DFT results

HSE06@PBE predicts that NaLiS2 [P3m1] has a calculated E_gap of 2.11 eV. EAM (force field) predicts that AlNiCu [P3m1] (remark: doubtful: it relaxed to a cell whose proportions differ from the given one's by over 8%) has a B0 of 67 GPa. r2SCAN predicts that Mn3InC [Pm-3m] has a magnetic moment of 1.74 μB per atom. PBE+U gives CrBSnO5 [P3121] a magnetic moment of 0.12 μB per atom. PBEsol predicts that MgZnO2 [C2/m] (+2% uniaxial strain along [001]) has a volume per atom of 9.6 A^3/atom. Measurements on NiF2 (P42/mnm) find a volume of 11.11 Å³/atom (diffraction). PBE predicts that rutile-type NiF2 has a volume per atom of 11.5 A^3/atom. PBEsol predicts that ordered Ga0.5Al0.5N [P3m1] (biaxially strained by +2% in the (0001) plane) (remark: without LO-TO splitting) has a maximum zone-center phonon frequency (no LO-TO splitting) of 684 cm⁻¹. TPSS predicts that TiMoN2 [P-6m2] has an average DOS within approximately ±0.2 eV of the Fermi level of 0.310 states/eV per atom and a mean Fermi velocity ⟨vF⟩ of 2.185 10⁵ m/s.